Computed values

Janus PtSSe (P3m1, trigonal), two-dimensional (2D) nanosheet, 1 layer
functional: DFT-PBEsol
remark: doubtful
ionization energy: 6.34 eV

(110)-oriented WGeSi surface (I4mm, tetragonal), 9.3 Å film
functional: DFT-PBE
workfunction: 4.39 eV

TaScGe2Te2 (P4mm, tetragonal), bismuth substitutional on germanium, 1 in 8
functional: DFT-PBEsol
near-Fermi-level density of states (DOS, window half-width ≈ 0.4 eV): 0.334 states/eV per atom

(100)-oriented monoclinic GaInO3 surface, 12.7 Å film
functional: DFT (LDA)
electron affinity χ: 5.30 eV

RuAl2 (I4/mmm), (110) surface, 8.8 Å film
functional: DFT-PBE
remark: doubtful: it includes the strain energy of another functional's geometry
surface formation energy: 1.72 J m-2

Pb2HfTiO6 (P4mm), neutral O vacancy (next to 2 Hf), 30-atom cell
functional: HSE03
computed largest energy gap near the Fermi level: 1.489 eV
computed occupied-unoccupied gap: 1.401 eV

Al2GaInO6 (R3, rhombohedral), zinc substitutional on indium, 1 in 4
functional: DFT-PBEsol
net magnetic moment of the simulation cell (spin only): 0.997 Bohr magnetons
maximum site-projected spin moment: 0.080 Bohr magnetons

MoW3Se8 (Pmm2, orthorhombic), neutral tungsten vacancy defect (site 1 of 3), 24-atom cell
functional: DFT-PBE
remark: doubtful: the moment doesn't fit the electron count, so bands are partly filled on this k-mesh
net magnetic moment of the simulation cell (spin only): 0.750 Bohr magnetons
maximum site-projected spin moment: 0.099 Bohr magnetons

SnSSe (Cm, monoclinic)
functional: r2SCAN+D3(BJ)
me*: 0.38 m_0

(11-20)-oriented TiTaSi2 surface (R-3m, rhombohedral), 5.4 Å film
functional: DFT-PBEsol
mean nearest-neighbour distance: 2.483 angstrom
geometric slab thickness excluding atomic radii: 3.936 angstrom
shortest interatomic distance d_min: 2.385 angstrom

InScN2 (C2/m, monoclinic), neutral scandium vacancy defect (site 2 of 2), 24-atom cell
functional: DFT-PBE
remark: doubtful: the moment doesn't fit the electron count, so bands are partly filled on this k-mesh
net magnetic moment of the simulation cell (spin only): 0.762 Bohr magnetons
maximum site-projected spin moment: 0.105 Bohr magnetons

Zn6Cd3Mg3Se8S4 (Cm, monoclinic)
functional: DFT-PBE
me*: 0.13 m_0

AgSbBr4 (P2/m, monoclinic), two-dimensional (2D) nanosheet, 1 layer
functional: DFT (LDA)
computed bandgap: 1.30 eV

Al5InN6 (Cm, monoclinic), neutral nitrogen vacancy defect (site 3 of 6), 36-atom cell, from the pure elements
functional: DFT-PBEsol
E_f: 5.87 eV

HfZrO4 (I41/a)
functional: DFT-PBEsol
average volume per atom: 11.0 Å³/atom

(001)-oriented SnAuCu surface (I4/mmm, tetragonal), 19.2 Å film
functional: DFT-PBE
workfunction: 4.47 eV

Nb2CN (P3m1)
functional: DFT-r2SCAN
near-Fermi-level density of states (DOS, window half-width ≈ 0.2 eV): 0.647 states/eV per atom
mean magnitude of the group velocity on the Fermi surface: 3.851 10⁵ m/s

(110)-oriented HgNa2O2 surface (I4/mmm, tetragonal), 7.4 Å film
functional: vdW-DF-cx
electron affinity χ: 2.58 eV

Sn2Pb4SeSTe4 (Cm, monoclinic)
functional: PET-OMat-S (machine-learned potential)
heat of formation: -0.40 eV per atom

Na5SrCaP3 (I-4m2), (100) surface, 9.9 Å film
functional: rSCAN
computed bandgap: 0.23 eV

MoWS2Se2 (P-6m2, hexagonal), arsenic substitutional on sulfur, under +1.5% of biaxial strain in the (0001) plane (on the ordered crystal's own axes), 25% As
functional: PBE+D3(BJ)
remark: doubtful
net magnetic moment of the simulation cell (spin only): 0.145 Bohr magnetons
maximum site-projected spin moment: 0.097 Bohr magnetons

ferroelectric NaNO2
functional: PBEsol+D3(BJ)
remark: doubtful: it includes the strain energy of another functional's geometry
heat of formation: -0.99 eV per atom
measured: formation enthalpy = -0.9293 eV/atom (298.15 K, evaluated value quoted from National Bureau of Standards Technical Note 270)

In3Ga2P4As (Imm2), (010) surface, 8.1 Å film
functional: DFT-r2SCAN
computed Eg (direct): 1.426 eV

α-MoCl3
functional: rev-vdW-DF2
average layer spacing d_avg: 6.035 angstrom